According to r²SCAN+rVV10, triclinic Al2Si4O10(O2) (P-1) has a bulk modulus of 56 GPa.

According to isotropic Eliashberg theory in r²SCAN, Sc4GeS3 (I4/mmm) has a superconducting temperature by isotropic Eliashberg theory in r2SCAN, with any correction for spin-orbit coupling of 0.0 K.

At the r²SCAN level, trigonal Li3LaSb2 (P-3m1) shows a density of 4.80 g/cm³, an energy above competing phases of -29 meV/atom and a cohesive energy of 3.33 eV/atom.

According to G0W0 from r²SCAN, V2AlC MAX phase (P63/mmc) has a lifetime of electrons at 2 eV by G0W0 of 3.6 fs, an inelastic mean free path of electrons at 2 eV by G0W0 of 0.8 nm, an inelastic mean free path of electrons at 5 eV by G0W0 of 0.5 nm, a lifetime of holes at 2 eV by G0W0 of 5.9 fs and an inelastic mean free path of holes at 2 eV by G0W0 of 1.5 nm.

At the HSE06, on the structure from r²SCAN+U, of the electrons alone, at long wavelengths level, monoclinic GdTiMoO6 (P2_1/c) shows a refractive index of 2.352 and a birefringence of 0.082.

According to HSE06, cubic ordered Ga0.5Al1.5O3 (Ia-3) has a theoretical least direct gap of 6.40 eV, a density of 4.53 g/cm³ and an energy above competing phases of 56 meV/atom. When Ga0.5Al1.5O3 (alloy, R-3c) is measured, the band gap is 7.88 eV (film, XPS energy-loss onset).

At the r²SCAN+U level, tetragonal NiNbSbO6 (P4_2nm) shows a bulk modulus of 195 GPa.

At the r²SCAN level, orthorhombic In2Ga3O6N (Pmma) shows an energy of formation of -1.7 eV/atom.

According to r²SCAN, rhombohedral Nb5C4O (R-3m) has a net moment of 0.0 μB/atom.

At the Boltzmann equation in PET-MAD, on a structure that the potential relaxed and DFT didn't level, tetragonal HgBe5Pd2Te8 (P-4m2) (temperature: 300) shows a mean lattice thermal conductivity at 300 K by the Boltzmann equation in a learned potential of 4.05 W/(m K), a lattice thermal conductivity in its best direction at 300 K by the Boltzmann equation in a learned potential of 5.70 W/(m K), a lattice thermal conductivity in its worst direction at 300 K by the Boltzmann equation in a learned potential of 0.73 W/(m K), a ratio of the best direction's lattice thermal conductivity to the worst's at 300 K by the Boltzmann equation in a learned potential of 7.79, a mean lattice thermal conductivity with one isotope of each element at 300 K by the Boltzmann equation in a learned potential of 4.40 W/(m K) and a mean width of the phonons, as a share of their frequency, at 300 K by the Boltzmann equation in a learned potential of 1.45 %.

At the r²SCAN level, rhombohedral Hf3Be4C5 (R-3m) shows a resistivity at 300 K of a square wire 8 nm wide in r2SCAN of 38.3 μΩ cm.

According to r²SCAN, rhombohedral RhBO3 (R-3c) (temperature: 300, grain: 20) has a lattice thermal conductivity along c at 300 K by the Boltzmann equation in r2SCAN of 58.33 W/(m K).

At the r²SCAN+rVV10 level, rhombohedral NaHoTe2 (R-3m) shows a density of 5.98 g/cm³ and an energy above competing phases of -109 meV/atom.

At the Meep, on r²SCAN+D4 level, trigonal Sb2Se (P-3m1) shows a wire-grid extinction ratio at 193 nm of 6.1 dB and a wire-grid transmittance at 193 nm of 21 %.

At the HSE06 level, monoclinic AlH2SI3 (P2_1) shows a theoretical band gap of 4.4 eV.

According to r²SCAN, cubic Gd2Ti2O7 (Fd-3m) has a bulk modulus of 202 GPa. As measured, it has a bulk modulus of 176 GPa (high-pressure X-ray diffraction).